DFT results

PET-OMAD-S (machine-learned potential) run on rocksalt CaSe, at 1 GPa finished: bulk modulus = 52 GPa; vs lab value: CaSe (rock-salt, Fm-3m) at ambient pressure: bulk modulus = 49 GPa
r²SCAN run on Sn₂Ir₃S₂ in R-3m finished: bulk modulus = 131 GPa
GGA-PBEsol run on ordered Sn₀.₂₅Si₀.₇₅ in P-4m2 finished: bulk modulus = 76 GPa
PBE+D3 run on 3C-GeC finished: bulk modulus = 175 GPa
GGA-PBE run on CsCl-type IrGa in Pm-3m finished: bulk modulus = 218 GPa
GGA-PBEsol run on ZnSe finished: bulk modulus = 66 GPa; vs lab value: bulk modulus = 61.8 GPa
LAK run on B2 AgSc finished: bulk modulus = 81 GPa
PET-OMAD-S (machine-learned potential) run on BaSr in Pm-3m finished: bulk modulus = 10 GPa
GGA-PBEsol run on ordered Ga₀.₅Al₀.₅N in R-3m finished: bulk modulus = 248 GPa
GGA-PBEsol run on ordered YZn₀.₅Hg₀.₅ in Fm-3m finished: bulk modulus = 71 GPa
LDA run on ordered LiI₀.₇₅Br₀.₂₅ in Pm-3m finished: bulk modulus = 27 GPa
GGA-PBEsol run on CuBe in R-3m finished: bulk modulus = 155 GPa
PET-OMat-S+D3(BJ) (machine-learned potential) run on YScN₂ in R3m finished: bulk modulus = 127 GPa
PET-OMAD-S (machine-learned potential) run on AlAg in P6₃/mmc finished: bulk modulus = 112 GPa
GGA-PBEsol run on AlYN₂ in P3m1, +3% biaxial strain in the (0001) plane finished: bulk modulus = 126 GPa
GGA-PBEsol run on wurtzite AlP in P6₃mc finished: bulk modulus = 87 GPa; vs lab value: AlP (F-43m): bulk modulus = 95 GPa
GGA-PBEsol run on InTiN₂ in P4/mmm finished: bulk modulus = 215 GPa
GGA-PBEsol run on MgSr in Pm-3m finished: bulk modulus = 21 GPa
PET-OMAD-S (machine-learned potential) run on rocksalt MgS in Fm-3m, at 10 GPa finished: bulk modulus = 101 GPa; vs lab value: MgS (Fm-3m): bulk modulus = 78.9 GPa (powder, high-pressure equation of state)
SevenNet-0 (machine-learned potential) run on ScInAlN3 in P3m1 finished: bulk modulus = 177 GPa
GGA-PBEsol run on ordered ZnS₀.₅Te₀.₅ in P3m1 finished: bulk modulus = 61 GPa
MACE-MPA-0 (machine-learned potential) run on β-CuPd finished: bulk modulus = 144 GPa
PET-MAD-S 1.6 (machine-learned potential) run on GaB₃P₄ in P-43m finished: bulk modulus = 141 GPa
PET-OMAD-S (machine-learned potential) run on InNaSe₂ in R-3m finished: bulk modulus = 41 GPa
GGA-PBEsol run on rock-salt SrTe in Fm-3m finished: bulk modulus = 36 GPa; vs lab value: bulk modulus = 40 GPa
GGA-PBEsol run on HP3-SiS₂ finished: bulk modulus = 27 GPa
MACE-MPA-0 (machine-learned potential) run on VWC₂ in P-3m1 finished: bulk modulus = 431 GPa
PET-MAD-S 1.6 (machine-learned potential) run on AlCuAg₂ in I-4m2 finished: bulk modulus = 104 GPa
GGA-PBEsol run on SnGaCaH in P3m1 finished: bulk modulus = 47 GPa
PET-OMAD-S (machine-learned potential) run on Hf2TiN3 in I4/mmm finished: bulk modulus = 263 GPa
GGA-PBEsol run on ordered Mg₀.₅Zn₀.₅O in P3m1, -0.75% biaxial strain in the (0001) plane finished: bulk modulus = 137 GPa
r²SCAN run on RuHfN in P3m1 finished: bulk modulus = 216 GPa